* C1 P3 S3 Y8 (R-3m, No. 166): r2SCAN meta-GGA volume-normalised absorption cross-section of a small spherical particle in water over 400–700 nm 13 μm²/μm³, volume-normalised absorption cross-section of a small spherical particle in water over 700–1350 nm 20 μm²/μm³
* Br3 Cr1 Cs1 (C2/c, No. 15): r²SCAN+U+rVV10 average volume per atom 31.5 A^3/atom [lab value: Br3 Cr1 Cs1 (P63mc): volume = 32.44 Å³/atom (diffraction)]
* Y2MgRh4As3 (P-4m2): r2SCAN meta-GGA number of 4p electrons per arsenic atom in filled states 3.7, occupied As 4p band center relative to the Fermi level -4.48 eV
* BaMnS3 (C2/c): r2SCAN meta-GGA m_e* 1.20 m₀
* Ca1 Cu4 Y3 (R-3m, No. 166): r2SCAN meta-GGA elastic constant C11 110 GPa, elastic constant C12 45.7 GPa, elastic constant C13 43.5 GPa, elastic constant C33 106 GPa, elastic constant C44 33.0 GPa, elastic constant C14 -0.3 GPa
* AlBr3·6H2O (R-3c, No. 167): r²SCAN+rVV10 hole effective mass in the ab plane 4.2 m₀, hole effective mass along the c axis 1.5 m₀
* NiPd2Sn4 (R-3m): r2SCAN meta-GGA heat of formation -0.31 eV/atom
* Cd2 Na3 O6 Ru1 (C2/m, No. 12): r2SCAN meta-GGA E_hull 12 meV/atom, cohesive energy 3.86 eV/atom, ρ 5.53 g/cm³
* Cs2Hg2I4Br2·H2O (Pc, No. 7): r²SCAN+rVV10 Bader partial charge averaged over Cs sites 0.84 e, Bader partial charge averaged over Hg sites 0.51 e, Bader partial charge averaged over O sites -1.22 e, Bader partial charge averaged over H sites 0.58 e, Bader partial charge averaged over I sites -0.36 e, Bader partial charge averaged over Br sites -0.60 e
* Cr3 Nb2 O16 Ti3 (P1, No. 1): r²SCAN+U computed energy band gap 0.50 eV
* GeIrO4 (Cmmm): r2SCAN meta-GGA DOS(E_F) 0.24 per eV per atom
* Cd1 Cl6 In1 Na1 (P-31c, No. 163): r²SCAN+rVV10 average volume of sodium atoms by Bader partitioning 9.4 Å3, average volume of cadmium atoms by Bader partitioning 15.7 Å3, average volume of indium atoms by Bader partitioning 13.5 Å3, average volume of chlorine atoms by Bader partitioning 31.0 Å3
* Co1 La1 Ni1 Si2 (I-4m2, No. 119): r2SCAN meta-GGA J_s 0.22 T, P(E_F) 4 %
* caoxite (CaC2O4·3H2O): r²SCAN+rVV10 elastic constant C24 -10.3 GPa, elastic constant C25 3.8 GPa, elastic constant C26 -4.9 GPa, elastic constant C34 -4.6 GPa, elastic constant C35 13.8 GPa, elastic constant C36 -4.7 GPa
* Ni1 Se4 Sn1 (C2/m, No. 12), 119Sn nuclear gamma resonance (NGR) spectrum: r²SCAN+rVV10 Sn isomer shift relative to CaSnO3 or SnO2 1.51 mm/s, Sn Mössbauer ΔE_Q 0.21 mm/s, V_zz at the Sn nucleus -2.54 ×10²¹ V/m², asymmetry parameter of the electric field gradient at Sn 0.32
* LaMgB (Cmcm): r2SCAN meta-GGA ε_2^inter(0.5 eV) 58, ε_2^inter(0.75 eV) 36, ε_2^inter(1 eV) 33, ε_2^inter(1.25 eV) 28, ε_2^inter(1.5 eV) 24, ε_2^inter(2 eV) 14
* Ag1 Te1 (C2/m, No. 12): r²SCAN+rVV10 mean imaginary part of the interband dielectric function from 800 to 2500 nm 7.3
* C4H12O6P2 (P-1, No. 2): HSE06 hybrid DFT computed direct band gap 8.11 eV, computed band gap including spin-orbit coupling 8.00 eV
* Ge1 Sm1 Ti1 (P4/nmm, No. 129): r2SCAN meta-GGA real part of the dielectric function at 633 nm 11, ε_2 at 633 nm 17
* Mg2 Pd3 Zr2 (R3m, No. 160): r2SCAN meta-GGA heat of formation -0.55 eV/atom
* C12H12Br6N6Re (P-1, No. 2): r²SCAN+rVV10 electron effective mass at 13° from [1−10] 15 m₀, electron effective mass at 13° from [11−1] 17 m₀
* Ga2 S4 Te1 (I4/m, No. 87): r²SCAN+rVV10 shear modulus μ 26.2 GPa, Young modulus 60.2 GPa, Poisson coefficient 0.15, ρ 4.07 g/cm³, bulk modulus of elasticity 26.3 GPa, universal anisotropy index (5G_V/G_R + K_V/K_R − 6) 0.66
* B8 Nd2 O15 (P2/c, No. 13): r2SCAN meta-GGA Bader partial charge averaged over Nd sites 2.32 e, Bader partial charge averaged over B sites 2.44 e, Bader partial charge averaged over O sites -1.61 e
* Pt1 Rh1 Ta1 Ti1 (I-4m2, No. 119): r2SCAN meta-GGA number of 3d electrons per titanium atom in filled states 2.9, occupied Ti 3d band center relative to the Fermi level -2.22 eV, number of 5d electrons per tantalum atom in filled states 3.9, occupied Ta 5d band center relative to the Fermi level -2.97 eV, number of 4d electrons per rhodium atom in filled states 8.2, occupied Rh 4d band center relative to the Fermi level -3.28 eV
* Ga1 In3 La4 (P4/mmm, No. 123): r2SCAN meta-GGA CIELAB lightness 83, redness (a*) -4, CIE b* 2, C* value in CIELAB color space 5
* C18H10Cl2N4O4 (P-1, No. 2): r²SCAN+rVV10 nearest-neighbour bond length d(C–H) 1.08 Å, nearest-neighbour bond length d(C–N) 1.29 Å, nearest-neighbour bond length d(C–O) 1.34 Å, C–C nearest-neighbor distance 1.36 Å, nearest-neighbour bond length d(C–Cl) 1.73 Å
* Cr1 V5 (Cmmm, No. 65): r2SCAN meta-GGA heat of formation 0.02 eV/atom
* VMnNi4 (C2/m): r2SCAN meta-GGA vanadium 3d density of states at the Fermi energy per eV per vanadium atom 1.02, manganese 3d density of states at the Fermi energy per eV per manganese atom 0.55, nickel 3d density of states at the Fermi energy per eV per nickel atom 0.67
* RbTl2V3F12 (R-3m): r²SCAN+U average volume per atom 16.2 A^3/atom
* La7 Rh2 Te2 (Cm, No. 8): r2SCAN meta-GGA magnetic moment per atom 0.02 μB per atom
* Cl3 Eu1 In1 (Cmcm, No. 63): r²SCAN+rVV10 computed energy band gap 0.36 eV
* Br8 Ca2 Mn1 Na1 (P2/m, No. 10): r²SCAN+U+rVV10 shifted to the HSE06 gap long-wavelength index of refraction 2.05, electronic dielectric constant 4.22, refractive index at a wavelength of 589 nm 1.88, optical birefringence (λ → ∞) 0.370, optical birefringence at 589 nm 0.289, direct absorption onset at α = 1 μm⁻¹ 1.25 eV